| Crystal | Symmetry | Case | expt. | Functional | Remark | Result |
|---|---|---|---|---|---|---|
| ordered Sn₀.₂₅Si₀.₇₅O₂ | Cmmm | neutral vacancy on the Si sublattice (site 1 of 2), 24-atom simulation cell | - | r²SCAN | - | average outward breathing displacement of the defect's nearest neighbours 0.155 Å; largest displacement magnitude among host-lattice atoms 0.263 Å |
| alpha-quartz SiO₂(0001) surface | - | 5.5 Å thick | SiO2 (quartz, P3121): mean surface energy 0.78 J/m² (powder) | LAK | doubtful: it includes the strain energy of another functional's geometry | surface energy 2.5 J/m2 |
| Li₄Hf₂MoWO₁₂ | C2 | - | - | MACE-MPA-0 (machine-learned potential) | - | highest Γ-point phonon frequency of the simulation cell 739.3 cm-1 |
| tetragonal TlInTe₂ | - | - | bulk modulus 19.4 GPa (tetragonal TlSe-type (B37), powder, high-pressure synchrotron XRD) | GGA-PBE | - | incompressibility 19 GPa |
| Pt₂InAs(100) surface | Pmn2₁ | 3.7 Å thick | - | GGA-PBE | doubtful: it includes the strain energy of another functional's geometry | surface energy 0.7 J/m2 |
| γ-Fe₂SiO₄ | Fd3̄m | Nb replacing Si, site fraction 1/4 | - | DFT-LDA | - | cell parameter a 8.170 Å; ⟨dNN⟩ (dopant site, 4-fold coordination) 1.869 Å; change in cell volume per atom 3.379 % |
| ordered In₀.₅Ga₀.₅Sb | P3m1 | - | - | PW91 | doubtful: it includes the strain energy of another functional's geometry | ΔEf -0.1 eV atom⁻¹ |
| Cu(110) surface | - | 7.5 Å thick | Cu (Fm-3m): mean surface energy 1.67 J/m² (solid-vapour, used for boundary data at 1065 C) | GGA-PBE | - | surface energy 2.0 J/m2 |
| Hf3GeO8 | C2/m | - | - | DFT-LDA | - | mean atomic volume 11 Å³/atom |
| Co₂Pd(110) surface | I4/mmm | 9.2 Å thick | - | GGA-PBEsol | - | electronic density of states near the Fermi level (within about 0.2 eV) 1.042 states/eV per atom; near-EF spin polarization -67.76 %; maximum local spin moment 1.907 Bohr magnetons |
| Hf₃ZrCN(010) surface | Amm2 | 15.1 Å thick | - | GGA-PBEsol | - | computed bandgap 0.0 eV |
| PtPd₂NiSi₄ | P4mm | Sb replacing Si (next to 4 Ni, 1 Pd, 1 Pt and 4 Si), -2.4% equibiaxial strain parallel to (001), Sb doping level 12.5% | - | GGA-PBEsol | - | electronic density of states near the Fermi level (within about 0.4 eV) 0.299 states/eV per atom |
| zincblende AlP | - | S replacing P, site fraction 1/27 | - | r²SCAN | doubtful | substitution energy E_sub 0.2 eV |
| Ti₂CrN₃ | P3̄m1 | Sn replacing Cr, site fraction 1/4 | - | GGA-PBEsol | - | electronic density of states near the Fermi level (within about 0.4 eV) 0.401 states/eV per atom; near-EF spin polarization 2.98 %; net spin magnetization integrated over the cell 7.209 Bohr magnetons; maximum local spin moment 2.371 Bohr magnetons |
| GaSc₃O₆ | R3 | - | - | GGA-PBE | - | ΔEf -3.1 eV atom⁻¹ |
| TaTiB₂(101̄0) surface | R3̄m | 4.7 Å thick | - | AM05 | - | electronic density of states near the Fermi level (within about 0.2 eV) 0.606 states/eV per atom |
| ZrTi4N5 | R-3m | neutral Zr vacancy, 40-atom cell, from the pure elements | - | r²SCAN | doubtful: it includes the strain energy of another functional's geometry | E_form 2.0 eV |
| WTiS₂Te₂ | P6̄m2 | - | - | vdW-DF-C09 | - | electronic density of states near the Fermi level (within about 0.4 eV) 0.496 states/eV per atom; near-EF spin polarization 10.72 %; maximum local spin moment 0.394 Bohr magnetons |
| TiVP₂S₆ | C2 | - | - | PBE+D3(BJ) | doubtful | electronic density of states near the Fermi level (within about 0.2 eV) 0.286 states/eV per atom; near-EF spin polarization -98.62 %; maximum local spin moment 1.874 Bohr magnetons |
| Ti₆CN₅(010) surface | C2/m | 4.5 Å thick | - | PET-OMat-S (machine-learned potential) | - | surface energy 2.8 J/m2 |
| In₂GaSb₃(100) surface | Imm2 | 6.8 Å thick | - | r²SCAN | - | ionization potential 4.8 eV |
| hP12-WB₂ | - | - | a = 2.983, c = 13.879 Å (X-ray diffraction) | GGA-PBEsol | - | cell parameter a 3.002 Å; cell length c 13.96 Å |
| ordered Cd₀.₇₅Zn₀.₂₅Te | P4̄3m | - | - | MS2 | doubtful: it includes the strain energy of another functional's geometry | ΔEf -0.4 eV atom⁻¹ |
| ordered In₀.₅Ga₀.₅Se | P6₃mc | ultrathin sheet, layer count 3 | - | HSE06@PBE | doubtful | ionization potential 5.5 eV |
| Ti₂CN(010) surface | Pmmn | 6.4 Å thick | - | GGA-PBE | - | electronic density of states near the Fermi level (within about 0.2 eV) 0.301 states/eV per atom |
| B1 AlN(110) surface | - | 8.6 Å thick | AlN (F-43m): smallest direct gap 5.93 eV (film, spectroscopic ellipsometry) | SCAN | - | computed lowest direct bandgap 1.353 eV |
| Pb2SnSe2Te | Imm2 | (010) surface, 9.3 Å film | - | GGA-PBE | doubtful: it includes the strain energy of another functional's geometry | surface energy 0.2 J/m2 |
| W₂Mo₃S₃Se₇ | Cm | - | - | rVV10 | doubtful: it relaxed to a cell whose proportions differ from the given one's by over 8% | computed widest DOS gap near the Fermi level EF 0.838 eV; computed HOMO-LUMO gap 0.838 eV |
| PbGeBr₂I₂ | P2/m | ultrathin sheet, 1 monolayer | - | rVV10 | - | ionization potential 6.4 eV |
| SiC | R3m | Al replacing Si, 1-in-16 doping, with -1% equibiaxial strain parallel to (111) | - | GGA-PBE | - | cell parameter a 3.065 Å; cell length c 7.640 Å; ⟨dNN⟩ (dopant site, 4-fold coordination) 1.976 Å; change in cell volume per atom 0.512 % |
| PbSnNF | Pmm2 | ultrathin sheet, 1 monolayer | - | rev-vdW-DF2 | doubtful | ionization potential 5.1 eV |
| TlBiSeTe(112̄0) surface | R3m | 6.6 Å thick | - | GGA-PBEsol | - | conduction band minimum below the vacuum level 4.2 eV |